First-principles data

| crystal | symmetry | functional | remark | net moment [μB per atom] | measured |
|---|---|---|---|---|---|
| CrF3 | R-3c, #167 | vdW-DF3-opt2 | in its own antiferromagnetic order | 0.00 | - |
| EuF2 | Fm-3m | vdW-DF3-opt2 | - | 2.33 | - |
| CdI2-type TiCl2 | - | vdW-DF2 | it relaxed far from the starting structure; in its own antiferromagnetic order | 0.00 | - |
| Mn3Ta2O8 | I41/a | PBEsol | in its own antiferromagnetic order | 0.00 | - |
| calcite-type VBO3 | - | vdW-DF2 | - | 0.40 | net moment = 0.362 μB/atom (from static magnetisation) |
| CuGd2O4 | I4/mmm, #139 | PBE | in its own antiferromagnetic order | 0.00 | - |
| perovskite FeYO3 | - | r2SCAN+D3 | in its own antiferromagnetic order | 0.00 | - |
| EuAuSb | P63/mmc | revPBE+D3 | - | 2.33 | saturation moment per atom = 2.28 μB (single crystal, in a saturating field, along c, Isothermal magnetization at 2 K) |
| AgGdGe | P-62m, #189 | revPBE+D3 | in its own antiferromagnetic order | 0.00 | - |
| MnSO4 | Cmcm | PBE | in its own antiferromagnetic order | 0.00 | - |
| GaVCo2 | Fm-3m, #225 | OFR2 | - | 0.50 | saturation moment per atom = 0.49 μB |
| MnWO4 | P2/c | PBE | in its own antiferromagnetic order | 0.00 | - |
| perovskite MnNaF3 | - | optB88-vdW | in its own antiferromagnetic order | 0.00 | - |
| higher manganese silicide Mn15Si26 | - | B3LYP | in its own antiferromagnetic order | 0.00 | - |
| D022 Al3V | I4/mmm, #139 | vdW-DF-cx | - | 0.00 | - |
| C15 LaPt2 | Fd-3m | MS2 | - | 0.00 | - |
| Pb3Sc5 | P63/mcm, #193 | optB88-vdW | - | 0.00 | - |
| cementite (Fe3C) | - | revPBE+D3 | - | 1.35 | saturation moment per atom = 1.2 μB (cementite, 291 K, average per Fe atom at 18 C) |
| Heusler GaMnRu2 | - | r2SCAN+rVV10 | in its own antiferromagnetic order | 0.00 | - |
| wolframite-type MoMnO4 | - | r2SCAN+D4 | in its own antiferromagnetic order | 0.00 | - |
| Cr2O3 | R-3c | RPBE | in its own antiferromagnetic order | 0.00 | - |
| Co2Na7O6 | C2/c, #15 | LAK | in its own antiferromagnetic order | 0.00 | - |
| Ta2NiO6 | P42/mnm, #136 | r2SCAN+U | in its own antiferromagnetic order | 0.00 | - |
| Cr2S3O12 | R-3, #148 | HSEsol | in its own antiferromagnetic order | 0.00 | - |
| UO2 | Fm-3m, #225 | HSE06+D3 | in its own antiferromagnetic order | 0.00 | - |
| B2 HfRu | Pm-3m | HSE06+D3 | - | 0.00 | - |
| Sr2CuO2Br2 | I4/mmm | PBE | - | 0.00 | - |
| lacunar spinel V4GaSe8 | F-43m, #216 | optB88-vdW | - | 0.38 | V4GaSe8 (rhombohedral distorted lacunar spinel, R3m): saturation moment per atom = 0.06538 μB (1.8 K, SQUID magnetometry) |
| YCo3B2 | P6/mmm | LDA | - | 0.00 | - |
| δ-VN | - | LDA | - | 0.00 | - |
| hcp Ho | P63/mmc, #194 | PBE | 4f moments left out | 0.00 | saturation moment per atom = 10.3 μB (observed saturation moment) |
| Au2Ti | I4/mmm, #139 | revPBE+D3 | in its own antiferromagnetic order | 0.00 | - |